Simulation summary

Experiment gives Y2Cl3 (C2/m) a = 15.144, b = 3.825, c = 10.077 Å (powder, Guinier X-ray diffraction, on the paper's own axes). GGA-PBE gives Y2Cl3 (C2/m, #12) ((001)-plane biaxial strain: +1.2%) (remark: doubtful) an a of 15.89 angstrom and a c lattice constant of 10.31 angstrom. SevenNet-l3i5 (machine-learned potential) predicts that KBiSn2O6 (Amm2, #38) has a softest optical mode frequency at q = 0 (negative if unstable) of 49.78 1/cm. revPBE gives Ti5Cr2N7 (C2/m, #12) (C2/m atomic arrangement with 48% mixed pairs) (remark: doubtful: it includes the strain energy of another functional's geometry) a formation energy per atom of -1.20 eV atom⁻¹. r²SCAN predicts that WMo3Se3Te5 (Pm, #6) ((001)-plane biaxial strain: +1.5%) has a near-Fermi-level density of states (DOS, window half-width ≈ 0.4 eV) of 0.279 states/eV per atom.